Crystal, Space group, Case, Functional, Remark, Result, experiment
Sc2Pt3Si2, Pbam, "neutral Si interstitial, 28-atom cell, from the pure elements", PET-OMat-S (machine-learned potential), -, formation energy 2.7 eV, -
VNbO4, Imm2, -, DFT (PBEsol), -, a 3.945 Å; cell length b 6.146 Å; c-axis length 8.684 Å; crystallographic density D_x 3.278 g/cc; mean NN distance 1.858 Å; shortest interatomic distance 1.811 Å, -
MoPt2Si3, Pmc2_1, -, PBE+rVV10L, -, average DOS within approximately ±0.4 eV of the Fermi level 0.205 states/eV per atom, -
In2GaAlN4, R3m, -, DFT (PBE), doubtful: it includes the strain energy of another functional's geometry, ΔH_f -0.3 eV/atom, -
PbSb2O6-type SrSb2O6, P-31m, "(11-20) surface, 10.7 Å film", HSE06 hybrid DFT, -, electron affinity (EA) 4.8 eV, -
K2O6BrCl, R3m, -, DFT-LDA, -, hole eff. mass (directional harmonic avg.) 1.530 m_e; VRH shear modulus G 17.44 GPa; Young's modulus (Voigt–Reuss–Hill average) 43.47 GPa; elastic constant C11 61.92 GPa; elastic constant C12 19.67 GPa; elastic constant C13 20.24 GPa, -
Ga4Al3PAs6, R3m, "Ge_Ga defect (site 1 of 4), 25% Ge-doped", LAK, doubtful, net μ_spin per cell 0.055 μ_B; largest on-site spin moment 0.018 μ_B, -
Ta2MoCo, Fm-3m, "(110) surface, 8.8 Å film", DFT (PBE), -, net spin moment 0.1 μB/atom, -
WC-type niobium nitride, P-6m2, -0.5% biaxial strain in the (0001) plane, r2SCAN meta-GGA, -, average DOS within approximately ±0.4 eV of the Fermi level 0.095 states/eV per atom, -
rutile zinc fluoride, P4_2/mnm, "Au_Zn defect, 1 out of 8", DFT (PBE), -, net μ_spin per cell 1 μ_B; largest on-site spin moment 0.628 μ_B, -
Au2S3I, R-3m, "neutral V_I defect, supercell of 24 atoms", DFT (PBEsol), -, average DOS within approximately ±0.4 eV of the Fermi level 0.520 states/eV per atom, -
Al2CO (aluminum monoxycarbide), P-6m2, "neutral V_C defect, supercell of 32 atoms", DFT-LDA, doubtful, net μ_spin per cell 0.449 μ_B; largest on-site spin moment 0.045 μ_B, -
D019 Fe3Ga, -, -, DFT (PBE), -, theoretical electronic band gap 0.0 eV, -
8H-zinc sulfide, -, "neutral V_S defect (site 3 of 4), S-rich limit, 48-atom supercell", PET-OMat-S+D3(BJ) (machine-learned potential), -, formation energy 3.8 eV, -
C (carbon), Fmmm, "N_C defect, 1 out of 48", rVV10, doubtful, net μ_spin per cell 0.111 μ_B; largest on-site spin moment 0.007 μ_B, -
LaIrSi3, I4mm, "(100) surface, 4.3 Å film", DFT (PBEsol), -, mean NN distance 2.524 Å; film thickness t from the outermost nuclear positions 2.366 Å; shortest interatomic distance 2.375 Å, -
Ta6SnPb, Pm-3, "neutral V_Sn defect, supercell of 32 atoms", DFT (PBEsol), "doubtful: the average over energy may be far from the value at the Fermi level itself, and can even change the other way", average DOS within approximately ±0.4 eV of the Fermi level 1.041 states/eV per atom, -
ferrite (iron), -, "(001) surface, 8.5 Å thick layer", DFT (PBE), -, work function 3.9 eV, work function = 4.67 eV ((001) face)
YInSSe2, R3m, -, PBE+D3(BJ), -, effective mass of electrons 0.61 m_e, -
BiCuSeO, P4/nmm, "(100) surface, 4.0 Å thick layer", DFT (PBEsol), doubtful: it includes the strain energy of another functional's geometry, surface formation energy 0.4 J m⁻², -
Ir3Pt, Pmmn, -, PET-OMAD-S (machine-learned potential), -, atomic volume 14 Å³/atom, -
AlBN2, P3m1, "(11-20) surface, 10.0 Å thick layer", DFT (PBE), -, ionization energy 5.0 eV, -
InGaAl2P4, Cm, "(010) surface, 9.9 Å thick layer", PBE+D3(BJ), -, ionization energy 5.5 eV, -
TiPdSi2, Pmc2_1, "(010) surface, 4.8 Å thick layer", r2SCAN meta-GGA, -, electron affinity (EA) 4.5 eV, -
Y4Bi3Sb, Pm-3m, "neutral Bi_Sb defect, 32-atom cell, μ_i = μ_i(pure element)", PET-OMat-S+D3(BJ) (machine-learned potential), -, formation energy 0.5 eV, -
rammelsbergite (NiAs2), Pnnm, "Co substituting for Ni, 1 in 8", PET-OMat-S (machine-learned potential), -, ΔE_sub -0.1 eV, -
HfZrNi2Sn2, R3m, -, PET-OMat-S (machine-learned potential), -, atomic volume 19 Å³/atom, -
CdHgSeTe, Pmm2, "neutral V_Se defect, 32-atom cell, μ_i = μ_i(pure element)", DFT (PBEsol), -, formation energy 2.1 eV, -
RuNiSi, P-62m, -, PET-OMat-S (machine-learned potential), -, ΔH_f -0.4 eV/atom, -
In2AlP3, P3m1, "(11-20) surface, 6.2 Å film", PBEsol+D3, doubtful: it includes the strain energy of another functional's geometry, surface formation energy 0.9 J m⁻², -
Ga2InAsSb2, I-4m2, -, PBE+D3, -, average DOS within approximately ±0.2 eV of the Fermi level 0.380 states/eV per atom, -
WMoO6, P4cc, -, DFT (PBEsol), doubtful, hole eff. mass (directional harmonic avg.) 1.815 m_e, -